## W2MoS6, freestanding sheet
PBEsol0 results
calculated widest gap near the Fermi level: 3.025 eV
calculated gap between filled and empty levels: 3.025 eV

## orthorhombic TaWSi4 [Cmmm], (010) slab, 15.9 Å film
revPBE results
density of states within about 0.2 eV of the Fermi level: 0.350 states/eV per atom

## monoclinic zinc metagermanate [C2/m]
SevenNet-0 (machine-learned potential) results
volume: 11.7 Å³/atom

## orthorhombic Cu2InAl3 [Fmm2], (110) slab, 4.4 Å film
PET-OMat-S (machine-learned potential) results
surface energy: 0.85 J/m2

## rhombohedral bismuth(III) oxide [R-3c], (0001) slab, 6.9 Å film
HSE06@PBE results
calculated smallest direct gap: 3.238 eV
measured: bulk Bi2O3 (β, tetragonal, P-421c): band gap = 2.58 eV

## monoclinic HfTaSe3Te [Pm], neutral antisite tellurium on the selenium sublattice (site 4 of 6), 24-atom cell
PBE results
density of states within about 0.4 eV of the Fermi level: 0.418 states/eV per atom

## orthorhombic ditungsten carbide [Pbcn]
PET-OMat-S (machine-learned potential) results
volume: 12.7 Å³/atom

## InGa3Te4 [P3m1], neutral Te-on-In antisite, 32-atom cell, from the pure elements
PBE+D3(BJ) results
formation energy: 1.65 eV

## LuScSiGeO7 [P1]
vdW-DF results
remark: doubtful
mean electron effective mass: 3.04 m_e

## orthorhombic chromium arsenide, (100) slab, 8.4 Å film
LDA results
remark: doubtful: the cells may differ in a second way, such as a distortion that only some of them made, so their differences needn't come from the stated change
work function: 5.14 eV

## VWFe4Al2 [P4/mmm], Zn substituting for Fe, 1 in 16
PBEsol results
substitution energy: 1.43 eV

## cubic MgZn3O4 [Pm-3m]
HSE06@PBE results
calculated widest gap near the Fermi level: 3.057 eV
calculated gap between filled and empty levels: 3.057 eV
measured: MgZn3O4 (alloy, P63mc): band gap = 3.83 eV (film, optical absorption)